Computed values

Q: What does r2SCAN give for TiWAl6 (space group C2/m)?
A: The cell parameter a is 9.206 Å, the lattice parameter b is 3.778 Å and the c-axis lattice parameter is 7.628 Å.

When GaP (F-43m) is measured, the smallest direct gap is 2.77 eV (E0 transition).
Q: What does r2SCAN give for zinc blende GaP (space group F-43m)?
A: The computed Eg^dir is 2.418 eV.

Task: estimate the PBE result for N_O in Sr₂MgReO₆ (strontium magnesium rhenium oxide) (space group Fm-3m) (1 in 24) (remark: doubtful).
Answer: density of states within about 0.4 eV of the Fermi energy 0.280 states/eV per atom and near-EF spin polarization 50.89 %

Experiment gives AgGaS2 (I-42d) a volume of 21.30 Å³/atom (diffraction).
Task: estimate the PBE result for chalcopyrite AgGaS₂ (space group I-42d).
Answer: atomic volume 22.3 Å3/atom

Q: What does PBE give for ordered Ge₂.₅Si₁.₅C (space group Cm)?
A: The enthalpy of formation is 0.35 eV per atom.

Experimentally, MnS (α, Fm-3m) has an ordered moment of 5 μB (for Mn, 4.2 K).
Q: What does PBEsol give for MnS (manganese sulfide) (space group R-3m)?
A: The highest spin magnetic moment among all atomic sites is 3.974 μ_B.

Q: What does r2SCAN give for V_Hf[0] in Ti₃HfCN₃ (space group R3m) (under +4.5% of biaxial strain in the (0001) plane, 32-atom cell)?
A: The density of states within about 0.4 eV of the Fermi energy is 0.321 states/eV per atom.

Q: What does MACE-MPA-0 (machine-learned potential) give for intermetallic NiZnAl₂ (space group P2₁/m)?
A: The atomic volume is 14.1 Å3/atom.

Q: What does PBE give for a (111)-oriented surface of L12 PdNi₃ (6.3 Å film)?
A: The electron work function is 5.01 eV.

Task: estimate the PBEsol result for Si substituting for Sb in In4P2AsSb (space group P-42m) (1 in 4).
Answer: computed electronic gap between occupied and empty levels 0.000 eV

Q: What does PBEsol give for Ca₂ZrTiO₆ (calcium zirconium titanium oxide) (space group I4/m) (remark: doubtful)?
A: The orientationally averaged effective hole mass (harmonic average) is 0.733 m_e.

Task: estimate the PBE+D3(BJ) result for a (11-20)-oriented surface of ordered Cs₀.₅K₀.₅Br (space group P-3m1) (7.1 Å film).
Answer: E_vac − E_VBM 5.41 eV